Crystal; Space group; System; Functional; Remark; Result; experiment
NbSi5C6; P3m1; -; DFT-PBEsol; -; DOS near E_F (about ±0.4 eV) 0.200 states/eV per atom; -
AgCd2CCl; Pm; neutral vacant chlorine site (Va_Cl), vs. pure elements, 30 atoms/cell; DFT (LDA); doubtful: it includes the strain energy of another functional's geometry; formation energy E_f 2.66 eV; -
ordered Ga0.625Al0.375As; P3m1; neutral gallium-on-aluminum antisite defect (Ga_Al) (site 3 of 3), vs. pure elements, 48 atoms/cell; DFT-PBE; doubtful; formation energy E_f 0.30 eV; -
CdZnGeS4; Imma; -; DFT-PBE; -; "a-axis length 7.430 Å; cell length b 7.470 Å; c-axis length 10.52 Å; D_calc 4.307 g/cm3; nearest-neighbor distance averaged over all atoms 2.455 Å; average distance from Ge to its 6 nearest neighbors 2.472 Å"; -
rock-salt lead selenide(110) surface; -; slab thickness = 8.6 Å; HSE06@PBE; -; EA 3.38 eV; PbSe (Fm-3m): electron affinity = 4.2 eV
Ga2In3As5; R3m; (11-20) surface, 6.3 Å film; HSE06+D4; -; theoretical energy gap 0.96 eV; -
MoTe2; P21/m; sheet, 2 layers; rev-vdW-DF2; -; electron work function 4.66 eV; MoTe2 (1T' (monoclinic), P21/m): work function = 4.5 eV (film, UPS)
Pt3Se2Te4; Cm; -; r2SCAN+rVV10; -; DOS near E_F (about ±0.4 eV) 0.283 states/eV per atom; -
NbWS2Te2; Cm; two-dimensional structure, N = 2 layers; r2SCAN+D3(BJ); doubtful; electron work function 4.90 eV; -
BaAgAs; P63/mmc; (11-20) surface, 11.4 Å film; HSE06+D3(BJ); -; theoretical energy gap 0.62 eV; -
ordered Sc0.5Al0.5N(11-20) surface; R-3m; slab thickness = 7.6 Å; DFT-PBEsol; -; "nearest-neighbor distance averaged over all atoms 2.034 Å; film thickness t from the outermost nuclear positions 6.218 Å; min. internuclear distance 1.933 Å"; -
InBi (indium bismuthide); P4/nmm; -; DFT-PBE; doubtful; average electron speed at the Fermi level 6.664 10⁵ m/s; -
Ta2Co(101) surface; I4/mcm; slab thickness = 7.7 Å; DFT-PBE; -; DOS near E_F (about ±0.2 eV) 1.147 states/eV per atom; -
RbO3Cl; R3m; neutral vacant oxygen site (Va_O), vs. pure elements, 35 atoms/cell; SevenNet-0 (machine-learned potential); -; formation energy E_f 0.81 eV; -
CsCd4As3; R-3m; -; DFT-PBEsol; -; DOS near E_F (about ±0.2 eV) 0.045 states/eV per atom; -
Sr2MgReO6; Fm-3m; sulfur-on-oxygen substitution (S_O), 1/24 substitution; DFT-PBE; -; substitution energy E_sub 3.78 eV; -
ordered Hg0.5Zn0.5S; P3m1; -; DFT-PBEsol; -; "a-axis length 3.946 Å; c-axis length 6.585 Å; D_calc 6.173 g/cm3; nearest-neighbor distance averaged over all atoms 2.377 Å; min. internuclear distance 2.309 Å"; -
TiIrO3; R3c; -; MACE-MPA-0 (machine-learned potential); -; heat of formation -1.87 eV/atom; -
ordered Si0.5Ge0.5O2; P-4m2; neutral vacant silicon site (Va_Si), vs. pure elements, 24 atoms/cell; SevenNet-0 (machine-learned potential); doubtful: it includes the strain energy of another functional's geometry; formation energy E_f 13.42 eV; -
RuNiAgAl2; I4mm; iridium-on-ruthenium substitution (Ir_Ru), 1/5 substitution; DFT-PBE; -; substitution energy E_sub -0.80 eV; -
ordered InGa0.5Al0.5O3; P-6m2; cadmium-on-aluminum substitution (Cd_Al), 1/4 substitution; MACE-MPA-0 (machine-learned potential); -; substitution energy E_sub 5.58 eV; -
HfSSe; C2/m; sheet, 2 layers; DFT-PBE; -; VBM depth below vacuum 5.87 eV; -
BaPd2PAs; P4/mmm; -; revPBE; doubtful; DOS near E_F (about ±0.4 eV) 0.406 states/eV per atom; -
ordered Na0.5Li0.5Ta0.5Nb0.5O3; R3; zinc-on-sodium substitution (Zn_Na), 1/4 substitution; PBE+U; -; "theoretical width of the largest electronic gap close to E_F 2.871 eV; theoretical electronic gap between occupied and empty levels 0.000 eV"; -